TaV5C4 [C2/m] by r2SCAN => bulk modulus 244 GPa
CaFe2O4-type SrY2O4 by r2SCAN => bulk modulus 121 GPa
BaSr2Sb2O8 [R-3m] by r2SCAN => bulk modulus 80 GPa
Mg3Ga2Se6 [R3] by r2SCAN+rVV10 => bulk modulus 37 GPa
Nb2AlC MAX phase [P6_3/mmc] by r2SCAN => bulk modulus 186 GPa; vs experiment: bulk modulus = 208 GPa (powder, synchrotron X-ray diffraction in diamond-anvil cell)
CoC4H2O4·3H2O [Cc] by r2SCAN+rVV10 => bulk modulus 27 GPa
Hf2Ga [I4/mcm] by r2SCAN => bulk modulus 125 GPa
FeNbO4 [C2/m] by r2SCAN+U => bulk modulus 177 GPa